Simulation summary

[TM] intermetallic MgYRhCu in No. 216: average volume per atom = 17.7 Å³/atom
[GGA-PBEsol] Hg2Mg4SeTe5 in No. 156: formation energy per atom = -0.61 eV atom⁻¹
[DFT-LDA] MgHgTe2 (magnesium mercury telluride) in No. 31: speed of sound (shear waves, polycrystal) = 1.387 km/s, Θ_D (elastic) = 144.9 K
[rVV10] KAu2P2 (potassium gold phosphide) in No. 139, on the lattice of KRh2P2: mean density of states in a window of roughly ±0.2 eV centred on E_F = 0.601 states/eV per atom
[rSCAN] CsK2Au3 in P4/mmm (remark: doubtful: the gap is so narrow that the bands may be inverted): electron band mass = 0.26 mₑ
[GGA-PBEsol] Ta3Pd in Pm-3n (remark: without LO-TO splitting): maximum zone-center phonon frequency (no LO-TO splitting) = 247 cm⁻¹
[r²SCAN] KNaZn2P2 in P-3m1: directional harmonic mean hole mass ⟨1/m_h*⟩⁻¹ = 0.234 mₑ
[MACE-MPA-0 (machine-learned potential)] Nd2PSb in No. 123 (remark: not the ground state): average volume per atom = 29.3 Å³/atom
[HSE] Zn2Mg2SeTe3 in No. 160: calculated band-gap energy = 2.41 eV
[MACE-MPA-0 (machine-learned potential)] AuPbBi in F-43m: lowest zone-center optical phonon frequency (negative if imaginary) = 63.40 cm⁻¹
[GGA-PBEsol] Rb2Li2SeTe in No. 99: Θ_D (elastic) = 198.2 K
[r2SCAN+SOC] BaSrAsI in R3m: calculated smallest direct gap = 1.694 eV
[PET-MAD-S 1.6+D3(BJ) (machine-learned potential)] AsSeCl in P3m1, +3% biaxial strain in the (0001) plane, other dimensions held: lowest zone-center optical phonon frequency (negative if imaginary) = 75.61 cm⁻¹
[GGA-PBEsol] La3Y2LuSe3S3 in No. 8: average volume per atom = 23.4 Å³/atom
[GGA-PBEsol] TiCo3B (titanium cobalt boride) in No. 221 (remark: without LO-TO splitting): maximum zone-center phonon frequency (no LO-TO splitting) = 759 cm⁻¹
[r2SCAN50] Cd8S6SeTe in R3m, +2% uniaxial strain along [0001], other dimensions held: calculated smallest direct gap = 2.705 eV, strain-induced change in total energy = 3.282 meV atom⁻¹, uniaxial stress (+ tensile, − compressive) = 1.975 GPa
[TASK] SrBaNI in No. 187 (remark: doubtful): directional harmonic mean hole mass ⟨1/m_h*⟩⁻¹ = 3.624 mₑ
[MACE-MPA-0 (machine-learned potential)] LiAgZnSiSe3Te in No. 1 (remark: without LO-TO splitting): maximum zone-center phonon frequency (no LO-TO splitting) = 369 cm⁻¹
[GGA-PBEsol] ScIn3Se6 (scandium indium selenide) in No. 146 (remark: doubtful): total (electronic + ionic) dielectric constant = 26.1
[PET-MAD-S 1.6 (machine-learned potential)] YSeO3F in No. 11, +1.5% uniaxial strain along [100]: strain-induced change in total energy = 1.633 meV atom⁻¹, uniaxial stress (+ tensile, − compressive) = 1.985 GPa
[vdW-DF-C09] lead metaniobate (PbNb2O6) in No. 12: average volume per atom = 14.7 Å³/atom; vs experiment: PbNb2O6 (R3m): volume = 13.62 Å³/atom (diffraction)
[r²SCAN] Sc6P3TeSe2 in C2/m (remark: without LO-TO splitting): maximum zone-center phonon frequency (no LO-TO splitting) = 366 cm⁻¹
[PET-OMat-S (machine-learned potential)] Ag3NbS2TeSe in Cm: B_0 = 22 GPa
[GGA-PBEsol] intermetallic ReAlSn in No. 129: VRH shear modulus G = 110.0 GPa, E_Hill = 270.3 GPa, elastic constant C11 = 286.6 GPa, elastic constant C12 = 119.2 GPa, elastic constant C13 = 113.3 GPa, elastic constant C33 = 235.4 GPa
[PET-OMAD-S (machine-learned potential)] BeScAlSe4 (beryllium scandium aluminum selenide) in No. 82: average volume per atom = 23.9 Å³/atom
[MACE-MPA-0 (machine-learned potential)] Cu3Ag in I4/mmm: lowest zone-center optical phonon frequency (negative if imaginary) = 110.8 cm⁻¹
[GGA-PBEsol] ZnPd3 in I4/mmm: lowest zone-center optical phonon frequency (negative if imaginary) = 134.7 cm⁻¹
[r2SCAN+D3(BJ)-ATM] Si3GeO8 in No. 1: average ε_∞ = 2.246, n_∞ (orientational average) = 1.498
[TM] ZnRuAs (zinc ruthenium arsenide) in No. 189: average volume per atom = 14.6 Å³/atom
[MVS] NaMgBN2 in I-4m2, -1.5% uniaxial strain along [001]: calculated smallest direct gap = 3.506 eV
[GGA-PBEsol] In2Al4AsPSb4 in No. 8: VRH shear modulus G = 26.78 GPa, E_Hill = 68.97 GPa, highest Γ-point phonon frequency of the simulation cell = 331.6 cm⁻¹, formation energy referenced to the P3m1 phases of InAl2PSb2 and InAl2AsSb2 = -0.379 meV atom⁻¹, Hill-averaged Poisson ratio = 0.288, calculated Vickers hardness (empirical relation) = 4.044 GPa
[r²SCAN] Ba8SbAs3 in No. 38: mean density of states in a window of roughly ±0.4 eV centred on E_F = 0.559 states/eV per atom, highest Γ-point phonon frequency of the simulation cell = 130.8 cm⁻¹, formation energy referenced to the I4/mmm phases of Ba2As and Ba2Sb = 8.186 meV atom⁻¹